DFT results

[r2SCAN] NaCl-type BaTe: volume = 44 Å³/atom [expt.: volume = 42.62 Å³/atom (diffraction)]
[r2SCAN] moganite (SiO2), (010) plane strained biaxially by +0.5%: lowest optical phonon at the zone centre (negative if imaginary) = 61.27 cm⁻¹, mean electronic relative permittivity = 2.362, long-wavelength refractive index (mean over directions) = 1.537 [expt.: unstrained SiO2 (amorphous, fused quartz): refractive index = 1.46 (visible); unstrained SiO2 (α-quartz, P3121): electronic permittivity = 2.4]
[r2SCAN] Cd3Zn2Se2Te3 (R3m, no. 160) (remark: without LO-TO splitting): highest zone-center phonon = 198 cm-1
[HSE06] Ga5N2As3 (R3m, no. 160), 12 GPa: calculated band gap = 0.0 eV
[HSE06] Sb3Se2 (R-3m, no. 166), (0001) plane strained biaxially by -2.4%: calculated band gap = 0.0 eV
[SevenNet-0 (machine-learned potential)] Ca2CdAsSb (Cmc2_1, no. 36): bulk modulus = 35 GPa
[AM05] Co3Pt intermetallic (Pm-3m, no. 221): calculated band gap = 0.0 eV
[WC] β-MoGe2 (I4/mmm, no. 139), uniaxially strained by -0.8% along [001]: density of states within about 0.2 eV of the Fermi level = 0.213 states/eV per atom, mean Fermi velocity = 3.916 10⁵ m/s
[SevenNet-l3i5 (machine-learned potential)] Ba2SrPbPt2O6 (Cm), +0.8% biaxial strain in the (010) plane: lowest optical phonon at the zone centre (negative if imaginary) = -39.57 cm⁻¹
[PBEsol] RbLi2SbBr6 (R-3, no. 148), (0001) plane strained biaxially by -0.8%: calculated smallest direct gap = 2.985 eV
[HSE06] CaAuO2 (calcium gold oxide) (C2/m, no. 12): calculated band gap = 2.2 eV
[HSE06] Hf2GaSb3 (hafnium gallium antimonide) (P-4m2, no. 115), 3 GPa: lowest optical phonon at the zone centre (negative if imaginary) = 82.56 cm⁻¹
[HSE06] Tl2HfZrS4Cl2 (Pm): density = 5.336 g/cm³, mean distance to the nearest neighbour = 2.637 Å, lattice constant a = 8.508 Å, lattice constant b = 3.721 Å, lattice constant c = 8.916 Å, mean distance from Hf to its 6 nearest neighbours = 2.539 Å
[r2SCAN] MgHgS2 (magnesium mercury sulfide) (R3m, no. 160): electron effective mass = 0.14 m_e
[SevenNet-l3i5+D3(BJ) (machine-learned potential)] Na2AlGaS4 (sodium aluminum gallium sulfide) (I-42m, no. 121) (remark: without LO-TO splitting): highest zone-center phonon = 458 cm-1
[MACE-MPA-0+D3(BJ) (machine-learned potential)] MgAgAsO4 (Cmcm, no. 63): lowest optical phonon at the zone centre (negative if imaginary) = 41.90 cm⁻¹
[HSE06] Cs2MgH4 (cesium magnesium hydride) (I4/mmm, no. 139), uniaxially strained by -0.8% along [100] (remark: without LO-TO splitting): highest zone-center phonon = 1034 cm-1
[r2SCAN+SOC] Mg3Cu3In intermetallic (R-3m, no. 166): volume = 17 Å³/atom
[r2SCAN] ZnGeO3 (Amm2, no. 38), +3% strain along the [010] axis, no transverse cell relaxation: energy relative to the unstrained cell = 9.769 meV/atom, uniaxial stress, positive in tension = 7.404 GPa
[evGW0@PBEsol] LaYCN2O2 (P3m1, no. 156), 10 GPa: calculated smallest direct gap = 5.636 eV
[r2SCAN] CaPt3Si (I4mm): formation energy = -1.0 eV/atom
[PBEsol] Ba2Ag intermetallic (R-3m, no. 166): volume = 48 Å³/atom
[LDA+U] GdTlS2 (gadolinium thallium sulfide) (R-3m, no. 166): largest spin moment on one atom = 6.878 μB
[r2SCAN] Al3BN2P2 (P-4m2, no. 115), 8 GPa (remark: without LO-TO splitting): highest zone-center phonon = 763 cm-1